First-principles data

Q: What does DFT-HSE06 give for hexagonal MoN [P6<sub>3</sub>/mmc, no. 194] ([0001] axis strained uniaxially by -0.75%)?
A: The computed energy band gap is 0.00 eV.
Measurements on unstrained MoN (P63mc) find a band gap of 0 eV (a metal, no gap).

Q: What does DFT-PBEsol give for Pb2Cd2Se3Te [Pm]?
A: The computed energy band gap is 0.65 eV.

Task: estimate the HSE06+D3(BJ) result for hexagonal ZrWS<sub>4</sub> [P-6m2, no. 187].
Answer: bulk modulus B 63 GPa

Task: estimate the PET-MAD-S 1.6 (machine-learned potential) result for tetragonal TiV<sub>3</sub> [P4/nmm, no. 129] (remark: without LO-TO splitting).
Answer: highest-frequency Γ mode without LO–TO splitting 234 cm⁻¹

Task: estimate the DFT (LDA) result for orthorhombic PbHgSTe [Pmm2, no. 25].
Answer: hole effective mass m<sub>h</sub>* harmonically averaged over directions 0.696 m₀

Q: What does DFT-PBEsol give for rhombohedral CdCN<sub>2</sub> [R-3m, no. 166] ([11-20] axis strained uniaxially by -0.75%)?
A: The computed energy band gap is 2.25 eV.

Q: What does DFT-r2SCAN give for Mo3Ru [P4/mmm]?
A: The cell volume per atom is 15.2 Å3/atom.

Task: estimate the rMS-RPBEl result for hexagonal LaPd<sub>2</sub>Al<sub>3</sub> [P6/mmm, no. 191].
Answer: electronic density of states near the Fermi level (within about 0.2 eV) 0.479 states/eV per atom

Task: estimate the DFT (LDA) result for trigonal FeMoAl [P-3m1, no. 164] (remark: not the ground state).
Answer: magnetic moment 0.54 μB per atom

Q: What does DFT-HSE06 give for orthorhombic TiNb<sub>2</sub>RuN<sub>2</sub> [Imm2, no. 44]?
A: The computed energy band gap is 0.00 eV.

Q: What does DFT-HSE06 give for rhombohedral ZnIn<sub>2</sub>SiO<sub>6</sub> [R3, no. 146]?
A: The computed lowest direct band-gap energy E<sub>dir</sub> is 3.789 eV.

Task: estimate the PBEsol+DMFT result for tetragonal HfNi<sub>2</sub>P<sub>2</sub> [I4/mmm, no. 139].
Answer: maximum long-time d-shell magnetic moment in the paramagnetic phase 0.000 Bohr magnetons, maximum short-time (τ = 0) d-shell moment 0.949 Bohr magnetons and mass enhancement factor 1.072

Q: What does DFT-HSE06 give for Ba4AsBr2Cl3 [Imm2, No. 44]?
A: The E<sub>form</sub> is -2.33 eV atom⁻¹.

Task: estimate the DFT-PBEsol result for rhombohedral ordered Ge<sub>0.625</sub>Sn<sub>0.375</sub> [R3m, no. 160].
Answer: E<sub>form</sub> 0.05 eV atom⁻¹

Q: What does TM give for Sr2AgAuO4 [C2/m]?
A: The computed energy band gap is 0.81 eV.

Task: estimate the DFT-r2SCAN result for trigonal SrPtWO<sub>6</sub> [P312, no. 149] (fixed BaPtWO<sub>6</sub> cell).
Answer: static dielectric constant ε<sub>0</sub> 16.8

Q: What does DFT-HSE06 give for tetragonal TaIrRhZn [I-4m2, no. 119] ([001] axis strained uniaxially by +1.5%)?
A: The electronic density of states near the Fermi level (within about 0.2 eV) is 0.243 states/eV per atom, the ⟨v<sub>F</sub>⟩ is 8.575 10⁵ m/s, the E<sub>strained</sub> − E<sub>unstrained</sub> is 1.889 meV/atom and the uniaxial stress (tension positive) is 2.741 GPa.

Q: What does DFT-PBEsol give for tetragonal Al<sub>4</sub>PAs<sub>2</sub>Sb [I-42m, no. 121] ([100] axis strained uniaxially by +3%)?
A: The lowest zone-center optical phonon frequency (negative if imaginary) is 85.11 cm⁻¹, the Tr(κ<sub>L</sub>)/3 at 300 K is 29.43 W/m·K, the κ<sub>L</sub> perpendicular to c at 300 K is 30.56 W/m·K, the c-axis lattice thermal conductivity at 300 K is 27.17 W/m·K and the isotopically pure lattice thermal conductivity κ<sub>pure</sub> at 300 K, averaged over x, y and z is 29.81 W/m·K.

Task: estimate the DFT-r2SCAN result for orthorhombic Sr<sub>2</sub>Zn<sub>2</sub>Al [Immm, no. 71].
Answer: lowest zone-center optical phonon frequency (negative if imaginary) 82.77 cm⁻¹

Task: estimate the r²SCAN+rVV10 result for VCr3S6 [R-3] (remark: not the ground state).
Answer: cell volume per atom 17.4 Å3/atom

Q: What does DFT-PBEsol give for LaNi3Zn2 [P6/mmm]?
A: The cell volume per atom is 14.9 Å3/atom.

Task: estimate the DFT-HSE06 result for tetragonal KNaLi<sub>2</sub>Se<sub>2</sub> [P4mm, no. 99].
Answer: cell volume per atom 22.4 Å3/atom

Task: estimate the DFT-r2SCAN result for cubic HfS<sub>2</sub> [Fd-3m, no. 227].
Answer: lowest zone-center optical phonon frequency (negative if imaginary) 51.48 cm⁻¹, Tr(κ<sub>L</sub>)/3 at 300 K 5.031 W/m·K and isotopically pure lattice thermal conductivity κ<sub>pure</sub> at 300 K, averaged over x, y and z 5.049 W/m·K

Q: What does SG4 give for monoclinic Y<sub>3</sub>LuGa<sub>2</sub>B<sub>2</sub> [Cm, no. 8]?
A: The electronic density of states near the Fermi level (within about 0.4 eV) is 0.730 states/eV per atom.

Task: estimate the DFT-HSE06 result for cubic AlAsO<sub>4</sub> [Fd-3m, no. 227].
Answer: E<sub>form</sub> -1.80 eV atom⁻¹
As measured, AlAsO4 (P3121) has a formation enthalpy of -1431.1 kJ/mol (298.15 K).

Task: estimate the DFT-HSE06 result for tetragonal Sc<sub>2</sub>Pd<sub>2</sub>PBiO<sub>2</sub> [P4mm, no. 99].
Answer: cell volume per atom 17.0 Å3/atom

Q: What does DFT-PBEsol give for tetragonal Ba<sub>2</sub>CrNbS<sub>5</sub>O [I4mm, no. 107] (remark: not the ground state)?
A: The E<sub>form</sub> is -1.58 eV atom⁻¹.

Q: What does DD-r²SCANH give for h-BN ([1-100]–[0001] shear strain: +1.5%)?
A: The computed energy band gap is 6.74 eV.
In experiments on unstrained BN (hexagonal (α-BN), P63/mmc), the band gap is 6.0 eV (approximate).

Task: estimate the DFT-PBEsol result for trigonal BaGa<sub>2</sub>Si<sub>2</sub> [P-3m1, no. 164] (fixed BaAl<sub>2</sub>Si<sub>2</sub> cell).
Answer: mean distance to the closest neighbouring atom 2.660 Å and average nearest-neighbor distance at the 4-coordinate Ga site 2.538 Å

Task: estimate the AM05 result for tetragonal B<sub>2</sub>PAs [I-42d, no. 122] ((100) in-plane biaxial strain of -0.8%).
Answer: computed lowest direct band-gap energy E<sub>dir</sub> 1.184 eV

Q: What does rVV10 give for rhombohedral ZrTi<sub>2</sub>Se<sub>6</sub> [R-3, no. 148]?
A: The bulk modulus B is 37 GPa.

Q: What does rSCAN give for cubic InYCu<sub>4</sub> [F-43m, no. 216]?
A: The E<sub>form</sub> is -0.30 eV atom⁻¹.